PBEsol run on Heusler AuAgZn2(110) surface, 6.6 Å thin film finished: vacuum work function = 4.73 eV
PBE run on PtNiSi2(100) surface (Pmn2_1, #31), 7.0 Å thin film finished: vacuum work function = 4.82 eV
rev-vdW-DF2 run on NbWS3Te (P3m1, #156), neutral antisite tungsten on the niobium sublattice, 24-atom supercell, +0.8% in-plane biaxial strain, (0001)-oriented in the ordered crystal's frame (remark: doubtful) finished: average DOS within approximately ±0.4 eV of the Fermi level = 0.335 states/eV per atom
PBEsol run on Hf3Zr2TiN6 (C2/m, #12) finished: softest optical mode frequency at q = 0 (negative if unstable) = 132.2 1/cm
PET-OMat-S (machine-learned potential) run on WMoN2 (Cm, #8) finished: Voigt–Reuss–Hill shear modulus = 221.4 GPa, modulus of elasticity (Hill average) = 548.7 GPa
rigid-ion Morse (force field) run on rutile-type ZrO2 (P42/mnm), (100) surface, 4.9 Å film finished: specific surface energy = 2.48 J/m2 [lab value: ZrO2 (amorphous): mean surface energy 0.5 J/m² (surface in air, drop solution calorimetry)]
PET-OMat-S (machine-learned potential) run on MgCd2Te3 (Cm) finished: average volume per atom = 35.7 Å3/atom
PBEsol run on thenardite-type silver sulfate finished: average volume per atom = 13.5 Å3/atom [lab value: volume 13.40 Å³/atom (diffraction)]
PBEsol run on RuNiAl2(110) surface (P4/mmm, #123), 8.4 Å thin film finished: mean distance to the closest neighbouring atom = 2.483 Å, distance between the top and bottom atomic planes of the slab = 6.323 Å, minimum atomic pair distance r_min = 2.417 Å
r²SCAN+D3(BJ)-ATM run on Hf4PtS8Se2 (Cm, #8), 2D form, 1L nanosheet (remark: doubtful: it includes the strain energy of another functional's geometry) finished: formation enthalpy = -1.45 eV atom⁻¹
HSE06 run on ZrHfSe4(100) surface (I-4m2, #119), 10.5 Å thin film finished: calculated Eg^dir = 1.482 eV
PBEsol run on TlAlPAs (P3m1), (11-20) surface, 8.2 Å film finished: calculated energy band gap = 0.95 eV
PBEsol run on CdHg4Te5 (F222), Cu substituting for Hg (site 1 of 2), 1 in 12 finished: substitution energy = 0.51 eV
PW91 run on Zr4TiC5(100) surface (C2/m, #12), 9.5 Å thin film (remark: doubtful: it includes the strain energy of another functional's geometry) finished: specific surface energy = 3.68 J/m2
EAM (force field) run on ruthenium (Ru) (Fm-3m, #225), (001) surface plane, 3.8 Å thin film finished: specific surface energy = 2.89 J/m2
PBE+D4 run on GaB2As3 (Cmc21), (110) surface, 10.7 Å film finished: valence band maximum below the vacuum level = 4.69 eV
PBEsol run on K2AgInBr6 (Fm-3m, #225) finished: average volume per atom = 31.7 Å3/atom
BLYP run on AlB2-type scandium diboride(10-11) surface, 10.7 Å thin film finished: average DOS within approximately ±0.2 eV of the Fermi level = 0.344 states/eV per atom
LDA run on PtNi2 (I4/mmm) finished: lattice constant a = 2.634 Å, unit cell dimension c = 10.19 Å, ρ = 14.68 g/cm^3, mean distance to the closest neighbouring atom = 2.463 Å, minimum atomic pair distance r_min = 2.403 Å
PBE run on trichromium silicide (Cr3Si) (Pm-3n, #223) finished: average DOS within approximately ±0.4 eV of the Fermi level = 0.709 states/eV per atom
optB88-vdW run on tetratantalum hafnium pentacarbide (HfTa4C5) (R-3m, #166), nitrogen substituting for carbon (site 1 of 3), 20% N substitution finished: average DOS within approximately ±0.4 eV of the Fermi level = 0.282 states/eV per atom
HSE06@PBE run on GaAl2PAs2 (P3m1, #156) finished: calculated energy band gap = 1.93 eV
PW91 run on mohite (dicopper tin trisulfide), (010) surface plane, 5.8 Å thin film finished: electron affinity = 4.81 eV
PBE run on CdZnSSe (P3m1, #156), indium substituting for zinc (site 3 of 3), 1 in every 9 substituted (remark: doubtful: the moment doesn't fit the electron count, so bands are partly filled on this k-mesh) finished: cell spin magnetic moment = 0.778 μ_B, largest local magnetic moment (spin contribution) = 0.161 μ_B